Simulation summary

We ran LDA on MgLi2 (I4/mmm) and found that its E_form is -0.05 eV atom⁻¹. When Al2TaScSi2 (C2) is calculated with PBEsol, the mean density of states in a window of roughly ±0.4 eV centred on EF is 0.668 states/eV per atom. When a neutral Bi vacancy in Al2SbBi (P-4m2) (32-atom cell, from the pure elements) is calculated with PBE+D3(BJ) (remark: doubtful: it includes the strain energy of another functional's geometry), the E_form is 1.79 eV. When the CaSrPBr (1 1 0) surface (P4/mmm) (slab thickness = 6.1 Å) is calculated with HSE06, the ionization potential (IP) is 3.92 eV. We ran r²SCAN on the Vac_In⁰ defect (site 1 of 3) in ordered In0.5Al0.5Sb (P3m1) (vs. pure elements, 36 atoms/cell) (remark: doubtful: it includes the strain energy of another functional's geometry) and found that its E_form is 2.41 eV. We ran r2SCAN+rVV10 on the Vac_O⁰ defect (site 2 of 4) in ordered Zr0.25Ti0.75O2 (P2/m) (vs. pure elements, 48 atoms/cell) and found that its E_form is 5.34 eV. When the ordered PtGe0.5Si0.5 (1 0 0) surface (Pmn21) (slab thickness = 7.3 Å) is calculated with PBE, the mean density of states in a window of roughly ±0.2 eV centred on EF is 0.440 states/eV per atom. When rutile molybdenum dioxide is calculated with MACE-MPA-0 (machine-learned potential), the mean atomic volume is 12.2 Å^3/atom. Experiment gives it a volume of 11.02 Å³/atom (diffraction). We ran PBEsol on PbSnZr2Ba4O12 (I4/mmm) and found that its E_form is -2.73 eV atom⁻¹. We ran PBE on a neutral O vacancy (site 5 of 6) in Ba2SrTi3O9 (Pmm2) (30-atom cell) (remark: doubtful: the moment doesn't fit the electron count, so bands are partly filled on this k-mesh) and found that its net spin magnetic moment per cell is 1.438 μ_B and its highest spin moment of any atom is 0.280 μ_B. We ran r2SCAN+D3(BJ) on the Mo_Nb⁰ defect (site 1 of 2) in ReMoNb2S8 (Pmm2) (vs. pure elements, 24 atoms/cell) and found that its E_form is 0.55 eV. We ran PBEsol on the AlInScN3 (11-20) surface (P3m1) (slab thickness = 6.2 Å) and found that its ionization potential (IP) is 4.48 eV. We ran rev-vdW-DF2 on a two-dimensional crystal of 3R-molybdenum ditelluride (R3m) (thickness 1 layer) and found that its ⟨dNN⟩ is 2.736 Å, its geometric thickness (center to center of the outermost atoms) is 3.632 Å and its a is 3.544 Å. When the beta-iron monoboride (0 0 1) surface (slab thickness = 4.0 Å) is calculated with LDA, the E_vac − EF is 5.13 eV. In the lab, FeB (Pnma) shows a work function of 3.6 eV. We ran PBEsol on the TlRbTe (0 1 0) surface (Pnma) (slab thickness = 5.1 Å) and found that its surface energy per unit area is 0.18 J/m2. We ran HSE06 on the Na3Cl2I (10-10) surface (P-3m1) (slab thickness = 11.0 Å) and found that its E_vac − E_CBM is 2.33 eV. When Fe2AsI (P4mm) is calculated with rev-vdW-DF2, the mean atomic volume is 19.7 Å^3/atom. When zinc-blende CdSe (F-43m) is calculated with revPBE+D3(BJ), the polycrystalline longitudinal elastic wave velocity vl is 3.511 km/s, the speed of sound (shear waves, polycrystal) is 1.512 km/s and the Debye temperature from elastic constants is 166.8 K. As measured, CdSe (P63mc) has a longitudinal speed of sound of 3.63 km/s and a Debye temperature of 181 K. As measured, CdSe (hexagonal, class 6mm, P63mc) has a transverse speed of sound of 1540 m/s, or 1.54 km/s (piezoelectrically stiffened shear mode v4D). When the (11-20) surface of HfMoCN (P3m1) (8.8 Å film) is calculated with LDA, the mean density of states in a window of roughly ±0.2 eV centred on EF is 0.575 states/eV per atom. When ordered Rb2Se0.5S0.5 (P4/mmm) is calculated with PBE, the low-frequency dielectric constant is 6.6. We ran HSE06@PBE on beta-silicon nitride and found that its calculated band gap is 5.71 eV. When Si3N4 (amorphous) is measured, the band gap is 5.0 eV (stoichiometric). We ran MACE-MPA-0 (machine-learned potential) on the (1 0 1) surface plane of Bi2O2Se (bismuth oxyselenide) (I4/mmm) (slab thickness = 11.1 Å) and found that its surface energy per unit area is 0.37 J/m2. We ran LDA on the (10-10) surface of Ga6AsP2Sb3 (P31m) (12.5 Å film) (remark: doubtful: it includes the strain energy of another functional's geometry) and found that its surface energy per unit area is 0.53 J/m2. When the (010) surface of PtNiGeSi (Pmc21) (17.7 Å film) is calculated with PBE, the calculated band gap is 0.00 eV.